Calculated properties

Crystal; Space group; Functional; Remark; Result; measured
Al10Ba3O20Pt; C2/m, monoclinic; DFT-r2SCAN; -; "high-frequency edge of the phonon DOS 989 cm^-1; highest LO phonon frequency at Γ 985 cm^-1; mean phonon frequency 438 cm^-1; first-moment Debye temperature 841 K; maximum phonon gap width Δω_max 8 cm^-1; E_ZPE 81.5 meV per atom"; -
L12 LaPd3; -; DFT-r2SCAN; -; "high-frequency edge of the phonon DOS 159 cm^-1; mean phonon frequency 108 cm^-1; first-moment Debye temperature 206 K; maximum phonon gap width Δω_max 0 cm^-1; E_ZPE 20.0 meV per atom; specific heat capacity at constant volume cV (T = 298 K) 0.213 J g⁻¹ K⁻¹"; -
BiFeSbO6; P312; r2SCAN+U; may be too low, without LO-TO splitting; high-frequency edge of the phonon DOS 656 cm^-1; -
Ba2S4Ti; Pnma, orthorhombic; r2SCAN+rVV10; -; "high-frequency edge of the phonon DOS 505 cm^-1; highest LO phonon frequency at Γ 505 cm^-1; mean phonon frequency 183 cm^-1; first-moment Debye temperature 351 K; maximum phonon gap width Δω_max 176 cm^-1; E_ZPE 34.0 meV per atom"; -
NaCl-type LaSb; -; r2SCAN+rVV10; may be too low, without LO-TO splitting; high-frequency edge of the phonon DOS 163 cm^-1; -
AgCrSe4Sn; Imma, orthorhombic; DFT-r2SCAN; may be too low, without LO-TO splitting; high-frequency edge of the phonon DOS 272 cm^-1; -
S2ScTl; P63/mmc, hexagonal; DFT-r2SCAN; -; "high-frequency edge of the phonon DOS 367 cm^-1; mean phonon frequency 170 cm^-1; first-moment Debye temperature 326 K; maximum phonon gap width Δω_max 0 cm^-1; E_ZPE 31.6 meV per atom; specific heat capacity at constant volume cV (T = 298 K) 0.297 J g⁻¹ K⁻¹"; -
IrMgO6Sr2; I4/m, tetragonal; DFT-r2SCAN; -; "high-frequency edge of the phonon DOS 791 cm^-1; mean phonon frequency 329 cm^-1; first-moment Debye temperature 631 K; maximum phonon gap width Δω_max 146 cm^-1; E_ZPE 61.1 meV per atom; specific heat capacity at constant volume cV (T = 298 K) 0.404 J g⁻¹ K⁻¹"; -
Mg4N4Zr; P-1, triclinic; DFT-r2SCAN; -; "high-frequency edge of the phonon DOS 776 cm^-1; highest LO phonon frequency at Γ 776 cm^-1; mean phonon frequency 376 cm^-1; first-moment Debye temperature 722 K; maximum phonon gap width Δω_max 12 cm^-1; E_ZPE 70.0 meV per atom"; -
MnSn4Te5; I4, tetragonal; r2SCAN+rVV10; may be too low, without LO-TO splitting; high-frequency edge of the phonon DOS 144 cm^-1; -
high-BaO5Si2; -; DFT-r2SCAN; -; "high-frequency edge of the phonon DOS 1182 cm^-1; mean phonon frequency 473 cm^-1; first-moment Debye temperature 907 K; maximum phonon gap width Δω_max 160 cm^-1; E_ZPE 88.0 meV per atom; specific heat capacity at constant volume cV (T = 298 K) 0.483 J g⁻¹ K⁻¹"; -
ordered Rb0.5Li0.5Cl; Cmcm, orthorhombic; r2SCAN+rVV10; -; "high-frequency edge of the phonon DOS 425 cm^-1; highest LO phonon frequency at Γ 425 cm^-1; mean phonon frequency 168 cm^-1; first-moment Debye temperature 322 K; maximum phonon gap width Δω_max 87 cm^-1; E_ZPE 31.3 meV per atom"; -
BLa3O3S3; P-1, triclinic; DFT-r2SCAN; -; "high-frequency edge of the phonon DOS 1312 cm^-1; highest LO phonon frequency at Γ 1312 cm^-1; mean phonon frequency 325 cm^-1; first-moment Debye temperature 624 K; maximum phonon gap width Δω_max 295 cm^-1; E_ZPE 60.5 meV per atom"; -
C2CaF6O6S2; R-3, rhombohedral; r2SCAN+rVV10; -; "high-frequency edge of the phonon DOS 1311 cm^-1; highest LO phonon frequency at Γ 1311 cm^-1; mean phonon frequency 514 cm^-1; first-moment Debye temperature 985 K; maximum phonon gap width Δω_max 254 cm^-1; E_ZPE 95.5 meV per atom"; -
Mg2PtSr; Cmcm, orthorhombic; DFT-r2SCAN; -; "high-frequency edge of the phonon DOS 281 cm^-1; mean phonon frequency 148 cm^-1; first-moment Debye temperature 284 K; maximum phonon gap width Δω_max 33 cm^-1; E_ZPE 27.6 meV per atom; specific heat capacity at constant volume cV (T = 298 K) 0.286 J g⁻¹ K⁻¹"; -
As4Ba2CaGa2; C2/m, monoclinic; r2SCAN+rVV10; may be too low, without LO-TO splitting; high-frequency edge of the phonon DOS 274 cm^-1; -
A15 IrNb3; -; DFT-r2SCAN; -; "high-frequency edge of the phonon DOS 309 cm^-1; mean phonon frequency 166 cm^-1; first-moment Debye temperature 319 K; maximum phonon gap width Δω_max 0 cm^-1; E_ZPE 30.9 meV per atom; specific heat capacity at constant volume cV (T = 298 K) 0.200 J g⁻¹ K⁻¹"; Debye temperature 377 K (A15)
C7H5N; Pc, monoclinic; r2SCAN+rVV10; -; "high-frequency edge of the phonon DOS 3278 cm^-1; highest LO phonon frequency at Γ 3278 cm^-1; mean phonon frequency 1111 cm^-1; first-moment Debye temperature 2131 K; maximum phonon gap width Δω_max 967 cm^-1; E_ZPE 206.6 meV per atom"; -
BaF6Ir; R-3, rhombohedral; DFT-r2SCAN; -; "high-frequency edge of the phonon DOS 626 cm^-1; highest LO phonon frequency at Γ 617 cm^-1; mean phonon frequency 268 cm^-1; first-moment Debye temperature 513 K; maximum phonon gap width Δω_max 182 cm^-1; E_ZPE 49.8 meV per atom"; -
Be2MgP2; P-3m1, trigonal; DFT-r2SCAN; -; "high-frequency edge of the phonon DOS 591 cm^-1; highest LO phonon frequency at Γ 571 cm^-1; mean phonon frequency 331 cm^-1; first-moment Debye temperature 636 K; maximum phonon gap width Δω_max 35 cm^-1; E_ZPE 61.6 meV per atom"; -
B4Mn; Pnnm, orthorhombic; DFT-r2SCAN; -; "high-frequency edge of the phonon DOS 973 cm^-1; mean phonon frequency 579 cm^-1; first-moment Debye temperature 1111 K; maximum phonon gap width Δω_max 122 cm^-1; E_ZPE 107.7 meV per atom; specific heat capacity at constant volume cV (T = 298 K) 0.702 J g⁻¹ K⁻¹"; B4Mn (monoclinic, P21/c): Debye temperature 1095 K (calorimetric, thermal-relaxation calorimetry)
K2AgP; Cmcm; r2SCAN+rVV10; -; "high-frequency edge of the phonon DOS 328 cm^-1; highest LO phonon frequency at Γ 328 cm^-1; mean phonon frequency 132 cm^-1; first-moment Debye temperature 253 K; maximum phonon gap width Δω_max 12 cm^-1; E_ZPE 24.5 meV per atom"; -
Mn7O12Sr; Im-3, cubic; r2SCAN+U; may be too low, without LO-TO splitting; high-frequency edge of the phonon DOS 584 cm^-1; -
C40 Si2Ti; P6222, hexagonal; DFT-r2SCAN; -; "high-frequency edge of the phonon DOS 427 cm^-1; mean phonon frequency 275 cm^-1; first-moment Debye temperature 527 K; maximum phonon gap width Δω_max 0 cm^-1; E_ZPE 51.1 meV per atom; specific heat capacity at constant volume cV (T = 298 K) 0.619 J g⁻¹ K⁻¹"; Si2Ti (Fddd): Debye temperature 727 K (single crystal, from elastic constants, Hill average of Nakamura's measured single-crystal elastic constants)
trigonal F3La; -; DFT-r2SCAN; -; "high-frequency edge of the phonon DOS 452 cm^-1; highest LO phonon frequency at Γ 452 cm^-1; mean phonon frequency 231 cm^-1; first-moment Debye temperature 443 K; maximum phonon gap width Δω_max 33 cm^-1; E_ZPE 43.0 meV per atom"; Debye temperature 392 K (hexagonal)
B2BiCaGaO7; Cmm2, orthorhombic; DFT-r2SCAN; -; "high-frequency edge of the phonon DOS 1214 cm^-1; highest LO phonon frequency at Γ 1214 cm^-1; mean phonon frequency 467 cm^-1; first-moment Debye temperature 895 K; maximum phonon gap width Δω_max 35 cm^-1; E_ZPE 86.8 meV per atom"; -
Br3K2Rb; P-3m1, trigonal; r2SCAN+rVV10; -; "high-frequency edge of the phonon DOS 162 cm^-1; highest LO phonon frequency at Γ 162 cm^-1; mean phonon frequency 88 cm^-1; first-moment Debye temperature 169 K; maximum phonon gap width Δω_max 0 cm^-1; E_ZPE 16.4 meV per atom"; -
Sr2MnMoO6; P21/c; r2SCAN+U; -; "high-frequency edge of the phonon DOS 765 cm^-1; mean phonon frequency 304 cm^-1; first-moment Debye temperature 583 K; maximum phonon gap width Δω_max 75 cm^-1; E_ZPE 56.5 meV per atom; specific heat capacity at constant volume cV (T = 298 K) 0.481 J g⁻¹ K⁻¹"; -
Sr5Cr2N6; C2/c; DFT-r2SCAN; may be too low, without LO-TO splitting; high-frequency edge of the phonon DOS 759 cm^-1; -
Y5Ta2O12; C2/m; DFT-r2SCAN; "has imaginary modes; may be too low, without LO-TO splitting"; high-frequency edge of the phonon DOS 770 cm^-1; -
As2K4Pt; R-3m, rhombohedral; r2SCAN+rVV10; may be too low, without LO-TO splitting; high-frequency edge of the phonon DOS 277 cm^-1; -
Sn3Ge; P-4m2; DFT-r2SCAN; may be too low, without LO-TO splitting; high-frequency edge of the phonon DOS 218 cm^-1; -